According to GAM, YScV2O8 (space group I-4, #82) has an effective mass of electrons of 2.15 m0. According to AM05, ordered SnGe1.5Si0.5N4 (space group R3m, #160) (uniaxial strain ε = +1.5% along [0001]) has a theoretical electronic band gap of 1.4 eV. According to DFT (LDA), Cu3Sn (space group P63/mmc, #194) has a volume per atom of 14 Å³ per atom. In the lab, Cu3Sn (Cmcm) shows a volume of 14.29 Å³/atom (293 K, diffraction). According to DFT-r2SCAN, La2C (space group P-3m1, #164) (with the lattice vectors of Y2C) has an average nearest-neighbor distance of 2.534 Å and a La-site bond length averaged over the 3 nearest neighbours of 2.534 Å. At the DFT-PBEsol level, MnPd5P (space group P4/mmm, #123) shows a crystal density of 10.12 g/cm3, an average nearest-neighbor distance of 2.493 Å, a lattice parameter a of 3.877 Å, a lattice constant c of 6.746 Å and an average distance from the Pd site to its first coordination shell of 2.611 Å. When MnPd5P (P4/mmm) is measured, a = 3.899, c = 6.867 Å (tetragonal anti-CeCoIn5 type, 300 K, single-crystal XRD). At the DFT-r2SCAN level, BeMgSn2P4 (space group I-42m, #121) (with the lattice vectors of BeMgSn2As4) shows a lowest zone-center optical phonon frequency (negative if imaginary) of 95.02 cm⁻¹. At the DFT-r2SCAN level, VPt2Al (space group Fm-3m, #225) (with the lattice vectors of VNi2Al) (remark: doubtful: two programs disagree under PBEsol) shows a net magnetic moment μ of 0.6 μ_B/atom. According to DFT-PBEsol, ZrWSi (space group Ima2, #46) has a resistivity ρ at 300 K of 44 μΩ-cm. At the DFT-PBEsol level, TiRuRhMg (space group F-43m, #216) shows a formation enthalpy of -0.5 eV/atom. According to r²SCAN+rVV10, Nb5VAl2 (space group I4/mmm, #139) has an electronic density of states near the Fermi level (within about 0.4 eV) of 0.692 states/eV per atom and a ΔE_mix vs. P4/mmm V3Al and P4/mmm Nb3Al of 29.68 meV atom⁻¹. At the DFT-r2SCAN level, Cu5SnSb (space group P4/mmm, #123) shows a phonon-limited in-plane resistivity ρab at room temperature of 8.427 μΩ-cm, a c-axis resistivity due to electron-phonon scattering at room temperature of 12.61 μΩ-cm, an electron-phonon coupling constant λ of 0.277 and an electron mean free path λ (300 K) of 14.35 nm. At the DFT-r2SCAN level, Ba2SrLa3Ca6 (space group I4mm, #107) (+1.5% isotropic strain within the (110) plane) shows a lattice parameter a of 6.205 Å, a lattice constant c of 29.14 Å, a crystal density of 3.019 g/cm3, an average nearest-neighbor distance of 3.855 Å, a d_min(Ca–first shell) of 3.715 Å and a first-shell Ca bond distance (max.) of 4.631 Å. According to DFT-PBEsol, Cs2MgPbS4 (space group I-42m) has a second-order elastic constant C13 of 7.23 GPa, a second-order elastic constant C33 of 85.31 GPa, a second-order elastic constant C44 of 8.94 GPa, a Hill-averaged Poisson ratio of 0.278, a speed of sound (longitudinal, polycrystalline) of 2.966 km s⁻¹ and a S-wave velocity of the polycrystalline material of 1.644 km s⁻¹. According to r²SCAN+SOC, MgZn4Se3Te2 (space group Cm) (remark: doubtful: it includes the strain energy of another functional's geometry) has a formation enthalpy of -0.8 eV/atom. According to DFT (LDA), ScPt2In (space group P63/mmc, #194) has an electronic density of states near the Fermi level (within about 0.2 eV) of 0.598 states/eV per atom. According to DFT-HSE06, KInS2 (space group P3m1, #156) has a theoretical electronic band gap of 2.6 eV. At the MS-B86bl level, YAlCO (space group P63mc, #186) shows an effective mass of electrons of 0.48 m0. According to DFT-r2SCAN, ordered Mg0.5Zn0.5O (space group Pmmn, #59) (-1.5% isotropic strain within the (100) plane) has a first-shell O bond distance (max.) of 2.148 Å and a strain perpendicular to the (100) plane of 1.012 %. At the DFT-r2SCAN level, HfNb2MoO6 (space group R3, #146) shows a volume per atom of 12 Å³ per atom. At the DFT-HSE06 level, CaAl2Ga4 (space group I4/mmm, #139) shows a volume per atom of 19 Å³ per atom. According to WC, AgAlGeSeS3 (space group P1, #1) has a ΔE_mix vs. I-4 AgAlGeSe4 and I-4 AgAlGeS4 of 1.980 meV atom⁻¹. At the DFT-HSE06 level, CaZnSSe (space group P-4m2, #115) shows a theoretical smallest direct gap of 2.753 eV. At the Stillinger-Weber (force field) level, Hg2ZnSeTe2 (space group Imm2, #44) (uniaxial strain ε = -3.6% along [100]) (remark: without LO-TO splitting) shows a highest optical phonon frequency at Γ of 300 cm⁻¹. At the DFT-PBEsol level, ordered YHf0.75Zr0.25Pb (space group C2/m, #12) shows an electronic density of states near the Fermi level (within about 0.4 eV) of 1.121 states/eV per atom, a modulus of rigidity (Hill average) of 34.26 GPa, a Young's modulus E in the Hill approximation of 89.42 GPa, a Hill-averaged Poisson ratio of 0.305, a speed of sound (longitudinal, polycrystalline) of 3.526 km s⁻¹ and a S-wave velocity of the polycrystalline material of 1.867 km s⁻¹. According to mBEEF, Ta4Cr3RuN4 (space group I4mm, #107) has a formation enthalpy of -0.7 eV/atom. At the DD-r²SCANH level, LN-type ZnTiO3 (+3% isotropic strain within the (0001) plane) shows a theoretical electronic band gap of 4.9 eV. As measured, unstrained ZnTiO3 (R-3) has a band gap of 3.06 eV. According to DFT-PBEsol, NiCN2 (space group Cmcm, #63) has a volume per atom of 9 Å³ per atom. When NiCN2 (P63/mmc) is measured, the volume is 9.98 Å³/atom (293 K, diffraction). According to HISS, Cd3Mn3Se4Te2 (space group P3m1) (on the lattice of Mg3Mn3Se4Te2) has a net magnetic moment μ of 1.2 μ_B/atom. According to r²SCANh+SOC, ordered In0.125Ga0.5Al0.375N (space group R3m, #160) has a theoretical smallest direct gap of 2.155 eV. At the DFT-HSE06 level, Nb5Pd (space group Cmmm, #65) (+1% isotropic strain within the (010) plane) shows a volume per atom of 17 Å³ per atom. At the DFT-HSE06 level, ordered Ba0.5Sr0.5ICl (space group R3m, #160) (remark: doubtful) shows an effective mass of electrons of 0.75 m0. At the N12 level, Ag2MgSiO4 (space group I-42m) shows a volume per atom of 13 Å³ per atom.